Computed values

Task: estimate the PBEsol result for cubic perovskite rubidium zinc fluoride.
Answer: unit-cell parameter a 4.111 angstrom
As measured, it has a = 4.122 Å.

Q: What does EAM (force field) give for the (0001) surface of rhombohedral Fe<sub>3</sub>Co<sub>2</sub> [R-3m] (8.2 Å film)?
A: The E<sub>surf</sub> is 2.18 J/m^2.

Q: What does SevenNet-l3i5 (machine-learned potential) give for monoclinic Co<sub>5</sub>Ni [P2/m]?
A: The frequency of the lowest Γ-point optical mode (negative values denote imaginary frequencies) is 87.93 cm⁻¹.

Q: What does PBEsol give for rhombohedral MgSnAs<sub>2</sub> [R3m] (remark: doubtful)?
A: The average DOS within approximately ±0.2 eV of the Fermi level is 0.075 states/eV per atom.

Task: estimate the HSE06@PBE result for cubic Zn<sub>8</sub>SeS<sub>6</sub>O [F-43m].
Answer: calculated E<sub>g</sub> 1.70 eV

Q: What does rev-vdW-DF2 give for monoclinic Ge<sub>2</sub>SSe [P2<sub>1</sub>/m]?
A: The average electron effective mass is 0.25 m₀.

Q: What does r2SCAN give for ThB12 [Fm-3m]?
A: The volume per atom is 8.4 A^3/atom.

Task: estimate the PBE result for tetragonal NiCuAl<sub>2</sub> [P4/mmm].
Answer: frequency of the lowest Γ-point optical mode (negative values denote imaginary frequencies) 144.0 cm⁻¹